Computed values

monoclinic CaBiO2Cl (P21/m, no. 11) | r2SCAN+rVV10 | calculated Eg 3.9 eV
BaPtSbF (P4/nmm) | r2SCAN | volume 24 Å³/atom
cubic BaBeF4 (F-43m, no. 216) | r2SCAN+rVV10 | volume 15 Å³/atom; vs experiment: BaBeF4 (Pnma): volume = 13.86 Å³/atom (diffraction)
cubic ZrFeNi4 (F-43m, no. 216) | r2SCAN | calculated Eg 0.0 eV
hexagonal NaCuP (P63/mmc, no. 194), nonmagnetic calculation | r2SCAN | B0 54 GPa
CeScPSe (R3m) | PBE | formation energy -1.7 eV atom⁻¹
hexagonal Tl3CrO3 (P63/m, no. 176) | r2SCAN | volume 22 Å³/atom
rhombohedral K2Zn2W3O12 (R3, no. 146) | r2SCAN | net magnetic moment μ 0.0 Bohr magnetons per atom
orthorhombic Ag2S (Cmcm, no. 63) | r2SCAN+rVV10 | shear elastic modulus 10 GPa | elastic modulus (E) 29 GPa
hausmannite (Mn3O4) | r2SCAN | formation energy -2.1 eV atom⁻¹; vs experiment: formation enthalpy = -1387 kJ/mol (298 K)
orthorhombic LiBi3O4Br2 (Amm2, no. 38) | r2SCAN+rVV10 | net magnetic moment μ 0.0 Bohr magnetons per atom
rhombohedral FeMoO3(AsO4) (R3, no. 146) | r2SCAN | formation energy -1.7 eV atom⁻¹
CuMn2InSe4 (P42/nmc) | PBE | net magnetic moment μ 0.0 Bohr magnetons per atom
Ra2BiTaO6 (R32) | HSE06 | calculated Eg 3.0 eV
triclinic Hg2O (P-1, no. 2) | r2SCAN+rVV10 | E_hull (compound itself excluded from the hull) 18 meV/atom
monoclinic FeNbCl6 (C2, no. 5) | r2SCAN+U (remark: the magnetic order is undecided) | maximum local moment m_max 3.56 μ_B | μ0M 0.16 T | FM stabilisation energy against the most favourable competing order 0.0 meV per magnetic atom